NiCo2Al3 in P4/mmm by PET-OMat-S (machine-learned potential) => V/N 11.8 Å³ per atom
LaFeNiSi2 in I-4m2 by TM => heat of formation -0.72 eV/atom
BiTeO in I4/mmm by HSE06 => V/N 23.5 Å³ per atom
V4AlZn5 in P1 by PBEsol => V/N 13.5 Å³ per atom
Zr2O in P42/mnm by HSE06 => calculated E_gap 0.00 eV
Au2InGaS4 in I-4 by SCAN0 => calculated lowest direct band-gap energy E_dir 1.414 eV
TiAu4 in I4/m by LDA (remark: doubtful: the average over energy may be far from the value at the Fermi level itself, and can even change the other way) => DOS near E_F (about ±0.2 eV) 0.691 states/eV per atom
TaNbMoP3 in R3 by r²SCAN+SOC => DOS near E_F (about ±0.2 eV) 0.418 states/eV per atom
MoWAu10 in C2/m by HSE06 => calculated E_gap 0.00 eV
ilmenite-type ZnGeO3, (0001) biaxial strain, ε_∥ = +2.4%, ε_⊥ = 0 by PBEsol => ΔE vs. the undeformed cell 17.39 meV atom⁻¹, average in-plane stress (tensile positive) 11.10 GPa
Cu3AsS4 in P-43m, +1% uniaxial strain along [110] by r2SCAN => density ρ 4.480 g/cm^3, mean NN distance 2.275 Å, shortest As–X distance (X in the first shell) 2.296 Å, distance from As to its farthest first-shell neighbor 2.306 Å, ⟨ε_⊥⟩ -0.316 %; vs measured: unstrained Cu3AsS4 (enargite, Pmn21): density = 4.4 g/cm³ (mineral, specific gravity)
Zn5CdS4Te2 in Cm by Stillinger-Weber (force field) => G_VRH 33.12 GPa, VRH Young's modulus 87.31 GPa, largest normal-mode wavenumber at the simulation cell's Brillouin-zone center 445.1 cm⁻¹, Zn3S2Te–Cd3S2Te mixing energy (Imm2 endmembers as reference) 11.88 meV atom⁻¹, polycrystalline Poisson's ratio ν (Hill average) 0.318, longitudinal sound velocity v_l (polycrystalline) 5.059 km/s
Cs2BiOF5 in I4mm by PBEsol => lowest zone-center optical phonon frequency (negative if imaginary) 20.13 cm⁻¹, one-third of the trace of the high-frequency dielectric tensor 2.330, direction-averaged n(0) 1.526, optical anisotropy Δn (n_e − n_o) 0.031
Al3BN2Sb2 in Cm by PET-OMat-S (machine-learned potential) => lowest zone-center optical phonon frequency (negative if imaginary) 79.82 cm⁻¹
CaPb3Ga4O10 in P1 by GW (G0W0@r²SCAN) => calculated E_gap 2.94 eV
Ru2ZnP in P4/mmm by PBEsol => V/N 12.6 Å³ per atom
NiCo3Si4 in R3 by GFN1-xTB (tight binding) => V/N 11.7 Å³ per atom
LaAgCuGa3 in P-6m2 by r2SCAN => V/N 18.6 Å³ per atom
orthorhombic PbCl2 by r2SCAN (remark: without LO-TO splitting) => highest Γ-point phonon frequency 224 cm⁻¹
ScZrGe in P4/nmm by HSE06 => DOS near E_F (about ±0.2 eV) 0.397 states/eV per atom
GaAl2As3 in Immm by PBEsol => heat of formation -0.17 eV/atom
Rb4SeTe in P4/mmm, cell parameters taken from K4SeTe by HSE06 => calculated E_gap 2.88 eV
zinc-blende BP in F-43m, +2% uniaxial strain along [110] by r2SCAN (remark: without LO-TO splitting) => highest Γ-point phonon frequency 817 cm⁻¹; vs measured: unstrained BP (zinc blende, F-43m): highest zone-centre phonon = 794 cm⁻¹ (300 K, Raman scattering)
CsRb2NbSe3Te in Cm by r²SCAN+D3(BJ) => one-third of the trace of the high-frequency dielectric tensor 4.104, direction-averaged n(0) 2.026